Calculated properties

| crystal | symmetry | system | functional | remark | result | experimental value |
|---|---|---|---|---|---|---|
| Ag4LaBa3 | R-3m, rhombohedral | - | PET-OMAD-S (machine-learned potential) | - | volume 31 Å^3/atom | - |
| GaMo4SiC2 | P-6m2, hexagonal | - | PET-MAD-S 1.6 (machine-learned potential) | - | elastic stiffness c44 112.2 GPa; VRH Poisson's ratio 0.321; longitudinal sound velocity v_l (polycrystalline) 6.045 km/s; speed of sound (shear waves, polycrystal) 3.105 km/s; Debye temperature from elastic constants 439.5 K | - |
| Ni2CoMgB | P4/mmm, tetragonal | - | DFT-LDA | - | formation energy per atom -0.3 eV/atom | - |
| Sn2Ta2La | I4/mmm, tetragonal | on the lattice of LaTa2Ge2 | r2SCAN meta-GGA | - | mean distance to the closest neighbouring atom 2.758 Å; avg. NN distance at the Sn site (5 neighbors) 2.684 Å | - |
| CaPbF6 (calcium hexafluoroplumbate(IV)) | R-3, rhombohedral | - | DFT (PBEsol) | - | minimum optical phonon frequency ω_min at the Γ point (imaginary modes negative) -64.61 1/cm | - |
| FeMnGe | Pmmn, orthorhombic | +2.4% biaxial strain in the (001) plane | DFT-LDA | - | D(E) averaged from about 0.2 eV below to about 0.2 eV above E_F 0.719 states/eV per atom; spin polarization near E_F -21.71 %; maximum spin magnetic moment on a single atom 2.539 μB; MCA energy (positive for easy-axis anisotropy) -0.074 meV/atom; E_MCA/V (easy axis positive) -0.957 MJ/m³; orbital contribution to the magnetic moment of the most magnetic element 0.036 μB | - |
| BiOsCa2O6 | R-3, rhombohedral | -3% biaxial strain in the (0001) plane, other dimensions held | HSE06 hybrid DFT | - | net magnetization 0.3 μB/atom | - |
| TbTlS2 | R-3m | - | WC | - | maximum spin magnetic moment on a single atom 5.891 μB | - |
| ZnCa3O | Pm-3m, cubic | -1% biaxial strain in the (110) plane | HSE06 hybrid DFT | - | D(E) averaged from about 0.2 eV below to about 0.2 eV above E_F 0.442 states/eV per atom; energy difference ΔE with respect to the unstrained lattice 1.226 meV/atom; mean in-plane stress (negative in compression) -0.964 GPa | - |
| ordered Sc0.5Ga0.5N | P3m1, trigonal | - | DFT-LDA | doubtful | hole conductivity effective mass (directional harmonic mean) 2.134 m0 | - |
| Al4Cu2Co | R-3m, rhombohedral | - | HSE06 hybrid DFT | doubtful | volume 14 Å^3/atom | - |
| L21 AlFe2V | - | -0.5% biaxial strain in the (001) plane | DFT (PBEsol) | - | D(E) averaged from about 0.2 eV below to about 0.2 eV above E_F 0.105 states/eV per atom; energy difference ΔE with respect to the unstrained lattice 0.905 meV/atom; mean in-plane stress (negative in compression) -2.516 GPa | - |
| Pt2SnHfSe8 | P2/m, monoclinic | -0.75% biaxial strain in the (001) plane | r2SCAN+rVV10 | - | a-axis length 6.342 Å; unit-cell edge length b 3.734 Å; lattice constant c 11.99 Å; ρ 7.713 g/cm³; mean distance to the closest neighbouring atom 2.555 Å; minimum distance from Sn to its nearest neighbors 2.640 Å | - |
| Ba2IrCuO6 | I4/m | +3% biaxial strain in the (100) plane, other dimensions held | DFT (PBEsol) | - | mean distance to the closest neighbouring atom 2.121 Å; minimum distance from Ba to its nearest neighbors 2.761 Å; d_max from Ba to its first coordination shell 3.166 Å | - |
| VNO5 | P4/nmm, tetragonal | - | SevenNet-0+D3(BJ) (machine-learned potential) | - | Voigt–Reuss–Hill shear modulus 47.72 GPa; modulus of elasticity (Hill average) 119.9 GPa; elastic stiffness c11 327.1 GPa; elastic stiffness c12 112.6 GPa; elastic stiffness c13 22.02 GPa; elastic stiffness c33 55.30 GPa | - |
| Hf2Ti3V2N7 | R3m, rhombohedral | - | BEEF-vdW | - | D(E) averaged from about 0.4 eV below to about 0.4 eV above E_F 0.532 states/eV per atom | - |
| C2H8FN4O4P | Cc, monoclinic | -2.4% uniaxial strain along [001] | HSE06+D3 | - | volume 9 Å^3/atom | unstrained C2H8FN4O4P (Cc): volume 9.40 Å³/atom (120 K, diffraction) |
| AgSbS16F6 | C2/c, monoclinic | at 0.5 GPa | r2SCAN+D3(BJ) | - | minimum optical phonon frequency ω_min at the Γ point (imaginary modes negative) 25.22 1/cm | - |
| CuScBaSe3 | Cmcm, orthorhombic | +1.5% uniaxial strain along [100] | DFT (PBEsol) | - | volume 23 Å^3/atom | - |
| BaZnO2 (barium zinc oxide) | P3_121, trigonal | -0.8% biaxial strain in the (10-10) plane | HSE06 hybrid DFT | - | lattice constant c 6.677 Å; ρ 5.817 g/cm³; mean distance to the closest neighbouring atom 2.108 Å; minimum distance from Zn to its nearest neighbors 1.929 Å; d_max from Zn to its first coordination shell 2.031 Å; ε_⊥ (normal to the (10-10) plane) 0.833 % | unstrained BaZnO2 (hexagonal, distorted low-quartz type, P3121): c = 6.707 Å |
| ZnSnPb5Se7 | R3m, rhombohedral | - | r2SCAN meta-GGA | - | calculated direct band gap 0.772 eV | - |
| Ir3Re | P6_3/mmc, hexagonal | - | HSE06 hybrid DFT | doubtful | D(E) averaged from about 0.2 eV below to about 0.2 eV above E_F 0.790 states/eV per atom | - |
| SnHgAg2Te4 | Amm2, orthorhombic | - | DFT (PBEsol) | - | calculated E_g 0.0 eV | - |
| Ti2WNb3C6 | P-3m1, trigonal | - | WC | - | D(E) averaged from about 0.4 eV below to about 0.4 eV above E_F 0.358 states/eV per atom | - |